Q: What does SevenNet-0 (machine-learned potential) give for ordered Hf0.75Zr0.25N (No. 187)?
A: The average volume per atom is 11.8 Å³ per atom.

Task: estimate the vdW-DF2 result for TlYSe2 (No. 140).
Answer: formation enthalpy -1.37 eV per atom

Task: estimate the PBE+D3(BJ) result for CdZn3O4 (P-43m).
Answer: direction-averaged hole mass mh (harmonic mean) 0.291 m_0, Hill-averaged shear modulus GH 30.14 GPa, Young's modulus E in the Hill approximation 84.89 GPa, elastic stiffness coefficient c11 173.7 GPa and elastic stiffness coefficient c12 145.2 GPa

Q: What does GGA-PBE give for MoIrCo2 (No. 123) (on the lattice of TaIrCo2)?
A: The magnetic moment per atom is 0.22 μB per atom.

Task: estimate the SevenNet-0 (machine-learned potential) result for hexagonal close-packed osmium (+1.6% biaxial strain in the (0001) plane).
Answer: average volume per atom 14.6 Å³ per atom
In the lab, unstrained Os (P63/mmc) shows a volume of 13.98 Å³/atom (diffraction).

Task: estimate the PET-OMat-S (machine-learned potential) result for ScAuGe (No. 186).
Answer: average volume per atom 19.0 Å³ per atom
Experiment gives ScAuGe (P63mc) a volume of 18.34 Å³/atom (diffraction).

Task: estimate the GLLB-SC result for ordered Ga0.25Al0.75Sb (No. 115) (remark: doubtful).
Answer: electron band mass 0.16 m_0

Q: What does GW (G0W0@PBE) give for rocksalt calcium sulfide (No. 225) (-0.75% biaxial strain in the (001) plane)?
A: The calculated bandgap energy is 3.99 eV.
In experiments on unstrained CaS (Fm-3m), the band gap is 4.41 eV.